compound & space group & system & lab value & functional & remark & maximum spin magnetic moment on a single atom [μB] \\
\hline
FeBi2LaO6 & #146 & - & - & PBEsol & - & 3.923 \\
Cr3Na3GeO8 & #10 & - & - & PBEsol & - & 2.329 \\
WNbVMoO10 & Pmm2 & - & - & HSE06 & - & 0.923 \\
pyrite-type CdS2 & #205 & Br dopant on a S site (Br_{S}), 1/16 substitution & - & PBEsol & - & 0.376 \\
GaS & - & As substituting for S in a sheet, 1 in 18 & - & PBEsol & - & 0.168 \\
TiBrCl & #129 & - & - & LDA & - & 1.528 \\
CrGaS2Br2 & Pmm2 & sheet, 1 layer & - & rev-vdW-DF2 & - & 2.838 \\
ZrHfCs4I12 & #166 & neutral I vacancy (V_{I}) (next to 1 Zr), cell size N_atoms = 36 & - & PBEsol & - & 0.386 \\
TaCrO4(010) slab & #65 & 6.6 Å slab & - & PBEsol & - & 2.764 \\
V2ClF2Br3 & - & 2D slab & - & r²SCAN+rVV10 & - & 1.558 \\
CsErSe4 & P4/nbm & - & - & HSEsol & not the ground state & 2.996 \\
Al2PAs & #160 & neutral As vacancy (V_{As}), cell size N_atoms = 28 & - & PBEsol & - & 0.109 \\
Zn3CaO4 & #38 & N dopant on an O site (N_{O}) (next to 2 Ca and 2 Zn), doped with 12.5% nitrogen & - & r2SCAN & doubtful & 0.586 \\
CdMnCl4 & P2/m & sheet, 2 layers & - & PBE+U & - & 4.643 \\
rocksalt MnO & - & - & ordered moment = 4.58 μB (for Mn) & PBE+U & not the ground state & 4.512 \\
Co5O8 & #216 & - & - & PBEsol & - & 2.524 \\
WPCl & - & neutral P-on-Cl antisite (P_{Cl}) in a sheet, cell size N_atoms = 36 & - & PBEsol & - & 0.092 \\
Mo2Se3Te & #164 & Sb dopant on a Te site (Sb_{Te}), 1/6 substitution & - & HSE06 & - & 0.088 \\
VLi2O3(010) slab & #9 & 8.5 Å slab & - & PBE+U & - & 1.747 \\
TiCrO4 & Cmmm & (010) surface, 6.5 Å film & - & WC & - & 2.020 \\
GaAl4N5 & #160 & neutral Al vacancy (V_{Al}) (site 2 of 4), cell size N_atoms = 40 & - & PBEsol & - & 0.231 \\
SrLa2S2Se2 & Cc & P substituting for S (site 1 of 2), 25% P & - & LAK & - & 0.270 \\
KCl & #71 & O dopant on a Cl site (O_{Cl}), -1% (110) epitaxial strain, dopant fraction 1/16 & - & PBEsol & doubtful & 0.940 \\
Cr2Si2TeS5 & - & 2D slab & - & HSE06 & not the ground state & 3.183 \\
CrPS4 & #12 & - & ordered moment = 2.8 μB (for Cr, 3 K, neutron powder diffraction) & HSE03 & - & 3.059 \\
MoWO6 & P4mm & neutral O interstitial, 32-atom cell & - & PBE & doubtful & 1.710 \\
BiMnK & #129 & - & ordered moment = 4.5 μB (powder, for Mn, 8.5 K, neutron diffraction) & r2SCAN & - & 4.276 \\
NiFeI4 & #11 & 2D slab, 1L nanosheet & - & LDA & - & 3.293 \\
MnNiTi2O6 & R3 & - & - & r2SCAN & - & 3.999 \\
MnC2O6 & #14 & 2D slab, 2-layer slab & - & LDA+U & - & 3.236 \\
WCuSrBaO6 & #82 & - & - & TPSS & - & 0.628 \\
HfZr2SiO8 & #65 & vanadium dopant on a Hf site, 1/4 substitution & - & PBE & doubtful & 0.794 \\